With r²SCAN, we obtain for Al4NAs2Bi [I-4, no. 82] a volume of 20.6 Å³ per atom.

With r2SCAN+D3(BJ), we obtain for rutile GeO2 [P42/mnm] a volume of 9.2 Å³ per atom. In experiments on it, the volume is 9.21 Å³/atom (diffraction).

With GGA-PBEsol, we obtain for Cu2TaTi [P2/m, no. 10] a volume of 14.4 Å³ per atom.

With PET-OMAD-S+D3(BJ) (machine-learned potential), we obtain for WMo3Se8 [P-6m2] (-1.5% uniaxial strain along [11-20]) a volume of 18.6 Å³ per atom.

With BEEF-vdW, we obtain for PdNb3 [Cmmm, no. 65] a volume of 17.4 Å³ per atom.

With HSE12, we obtain for AlNb [Fd-3m, no. 227] a volume of 16.6 Å³ per atom.

With r²SCAN, we obtain for ordered In0.5Ga0.5As0.5Sb0.5 [Pmn21, no. 31] a volume of 28.5 Å³ per atom.

With PET-OMat-S (machine-learned potential), we obtain for ordered Cs0.5Rb0.5LiTe [P4mm, no. 99] a volume of 34.7 Å³ per atom.

With PET-OMat-S (machine-learned potential), we obtain for Pd4S [P-421c] (+2.4% uniaxial strain along [100]) a volume of 15.3 Å³ per atom.

Calculations on Sn2NiInPd [P3m1, no. 156] with SevenNet-0 (machine-learned potential) yield a volume of 19.9 Å³ per atom.

With LDA, we obtain for CuTi2ZrN [P4/mmm, no. 123] a volume of 14.0 Å³ per atom.

With r2SCAN+D3(BJ), we obtain for TeAsCl [P3m1, no. 156] a volume of 26.7 Å³ per atom.

With HSE, we obtain for A15 Nb3Sb (biaxial ε_∥ = +1.2%, (110) plane) a volume of 18.4 Å³ per atom. Experimentally, unstrained Nb3Sb (Pm-3n) has a volume of 18.24 Å³/atom (diffraction).

With r2SCAN+D3(BJ)-ATM, we obtain for La2Pd2PBiO2 [P4mm] (at 10 GPa) a volume of 17.7 Å³ per atom.

Calculations on SnIn2STe2 [P3m1, no. 156] with GGA-PBEsol yield a volume of 27.3 Å³ per atom.

Calculations on corundum-type diindium trioxide (biaxial ε_∥ = +1.5%, (11-20) plane) with LDA yield a volume of 12.8 Å³ per atom. In the lab, unstrained In2O3 (R-3c) shows a volume of 12.61 Å³/atom (diffraction).